DFT results

## cubic CoNi₃H₄ (Pm3̄m, cubic)
r2SCAN results
net magnetization: 0.15 μB per atom

## Na2BaMgN2O8 (P-3)
PBE results
static dielectric constant: 12.2

## hexagonal EuGe₂ (112̄0) surface (P6/mmm, hexagonal), slab thickness = 4.4 Å
PBE results
work function: 3.85 eV

## orthorhombic TaV₂NbO₁₀ (Amm2, orthorhombic)
RPBE results
remark: doubtful
direction-averaged hole mass mh (harmonic mean): 1.830 m_0

## orthorhombic SnSe (Pnma, orthorhombic), atomically thin sheet, 3-layer stack
HSE06@PBE results
calculated VBM–CBM gap: 1.17 eV
experiment: SnSe (alpha phase, Pnma): band gap = 1.4 eV (few layers, film, 6 layers, 4.2 K, scanning tunneling spectroscopy)

## tetragonal Ti₂CoAl₃ (110) surface (P4mm, tetragonal), slab thickness = 8.2 Å
MACE-MPA-0 (machine-learned potential) results
surface energy: 1.50 J m-2

## orthorhombic PtNiGe₂ (010) surface (Pmc2₁, orthorhombic), slab thickness = 17.9 Å
PBEsol results
surface energy: 1.94 J m-2

## monoclinic WMoS₃Te (Pm, monoclinic), atomically thin sheet, 1L
PBE0@PBE results
calculated minimum direct energy gap: 2.771 eV

## Pt2GeSi (Pmn21)
PBE results
density of electronic states g(E) within roughly 0.2 eV on either side of the Fermi level: 0.249 states/eV per atom

## orthorhombic WMoSSe₃ (Pmn2₁, orthorhombic), atomically thin sheet, 4-layer stack
PBE+D3(BJ) results
calculated minimum direct energy gap: 0.662 eV

## monoclinic Ge₄SSeTe₂ (Pm, monoclinic), atomically thin sheet, 1L
LDA results
ΔHf: -0.09 eV/atom

## hexagonal ordered CrAs₀.₅Sb₀.₅ (112̄0) surface (P6̄m2, hexagonal), slab thickness = 5.7 Å
PBE results
work function: 4.53 eV

## orthorhombic In₂GaSb₂As (Imm2, orthorhombic)
PBEsol results
mean atomic volume: 30.3 Å³/atom

## HfTiGe2Si2 (C2)
MACE-MPA-0 (machine-learned potential) results
mean atomic volume: 16.0 Å³/atom

## tetragonal FeTe (P4/nmm), sheet, 1 layer
PBE+D3(BJ) results
average nearest-neighbor distance: 2.546 Å
geometric thickness (center to center of the outermost atoms): 3.702 Å
unit-cell parameter a: 3.567 Å

## CaCu3Ti4O12 (Im-3)
PBE results
largest on-site spin moment: 0.557 Bohr magnetons
experiment: ordered moment = 1 μB (perovskite-like, powder, for Cu, neutron diffraction)